DFT results

crystal	space group	case	theory	remark	net moment [μB/atom]	expt.
NiCu(11$\bar{2}$0) surface	No. 187	7.4 Å thick layer	DFT (PBE)	-	0.2	-
Co	-	(0001) surface slab, ~10 Å thick, outermost Co replaced by Cu	DFT (PBEsol)	-	1.0	-
PtNi$_{2}$(10$\bar{1}$1) surface	No. 164	4.3 Å thick layer	DFT (PBE)	-	0.6	-
MnVSi$_{2}$(100) surface	No. 4	4.6 Å thick layer	DFT (PBEsol)	-	0.0	-
CoFe(11$\bar{2}$0) surface	No. 166	3.8 Å thick layer	DFT (PBE)	-	2.3	-
MnO	-	(110) surface slab, ~9 Å thick, outermost Mn replaced by Co	DFT (PBE)	-	1.9	-
Fe$_{2}$B	No. 140	-	DFT-LDA	-	1.2	net moment 1.27 μB/atom (at a low temperature, by magnetometry, on a single crystal)
Fe2Cu4PtNi	Amm2	-	revTPSS	-	0.9	-
CsCl-type FeRh	-	-	DFT (PBE)	-	2.1	saturation moment per atom 1.85 μB (CsCl-type, polycrystal, 52.0 at.% Rh; high-temperature ferromagnetic phase, extrapolated to 0 K, magnetization)
Fe3ZnC	Pm-3m	-	DFT (PBE)	-	0.8	-
MoMnCo$_{2}$P$_{2}$	No. 31	-	DFT (r2SCAN)	-	0.8	-
corundum V$_{2}$O$_{3}$(0001) surface	No. 167	9.5 Å thick layer	r2SCAN+D3(BJ)-ATM	doubtful: the result may owe much to the strain of another method's geometry	0.6	-
Fe	-	(001) surface slab, approximately 7 Å thick	DFT (PBE)	-	2.7	-
TiGa3O6	R3	-	DFT (r2SCAN)	-	0.1	-
CrNbS2Se2	P2/m	-	vdW-DF	-	0.4	-
NiFe	-	(101) surface slab, ~10 Å thick, outermost Fe replaced by Pt	DFT (PBE)	-	1.2	-
MnCoB$_{2}$	No. 26	-	DFT (PBEsol)	-	0.5	Co0.5Mn0.5B (alloy, Pnma): saturation moment per atom 0.4245 μB (VSM)
Ta$_{3}$Cr$_{2}$NbC$_{6}$	No. 25	-	DFT-LDA	doubtful	0.3	-
FePd	No. 166	-	DFT-LDA	-	1.6	Fe0.5Pd0.5 (alloy, Fm-3m): saturation moment per atom 1.586 μB
MnAu$_{4}$(110) surface	No. 87	4.5 Å thick layer	DFT (PBEsol)	-	0.9	-
Cr2Si2Te5S	-	sheet	WC	-	0.6	-
TiSiCSn	No. 156	-	DFT (PBE)	-	0.3	-
TiVO$_{4}$	No. 11	-	DFT (PBE)	-	0.2	-
Ni2Au	C2/m	(100) surface, 13.1 Å film	DFT (PBE)	-	0.4	-
VAsBr	P3m1	sheet, 1 layer	DFT-LDA	-	0.3	-
NaMnP(100) surface	No. 129	9.4 Å thick layer	DFT (PBE)	-	0.7	-
TaMnGe$_{4}$(100) surface	No. 12	16.5 Å thick layer	DFT (PBEsol)	-	0.3	-
CuAl$_{2}$O$_{4}$ spinel	-	-	PBE+U	-	0.1	-
FeCoNi	-	(010) surface slab, ~9 Å thick, indexed on the ordered crystal's axes	DFT (PBEsol)	-	1.7	-
RhCo	R-3m	(10-11) surface, 6.7 Å film	DFT (PBEsol)	-	1.0	-
Mn$_{2}$NiAu(110) surface	No. 123	8.3 Å thick layer	DFT (PBEsol)	-	2.1	-
MnFe6	C2/m	-	BLYP	-	2.0	-